Simulation summary

BLYP gives potassium lutetium tungstate (space group C2/c) an E_form of -2.7 eV per atom.
revPBE+D3 gives thortveitite-type manganese(II) pyrophosphate (space group C2/m) (remark: D3 may have made this false) a m_spin(Mn) of 4.14 Bohr magnetons.
rVV10 gives bismuthinite (Bi2S3) (space group Pnma) an elastic constant C33 of 64.7 GPa, an elastic constant C44 of 29.9 GPa and an elastic constant C66 of 5.5 GPa.
vdW-DF2 predicts that In₄(P₂S₆)₃ (space group P2₁/c) has an E_form of -0.4 eV per atom.
When HfGeO4 (I41/a) is measured, a = 4.862, c = 10.497 Å. BLYP predicts that hafnium germanate (space group I4₁/a) has a length of lattice vector a of 4.938 angstrom and a cell parameter along the c axis of 10.779 angstrom.
r²SCAN gives lacunar spinel GaV₄Se₈ (space group F4̄3m) an E_form of -0.9 eV per atom.
Experiment gives NaClO3 (P213) a = 6.578 Å (powder, 305 K, X-ray diffraction). PBE+D3 gives cubic sodium chlorate a length of lattice vector a of 6.585 angstrom.
HSE06+D3 predicts that chromium(III) oxychloride (space group Pmmn) has a m_spin(Cr) of 2.46 Bohr magnetons.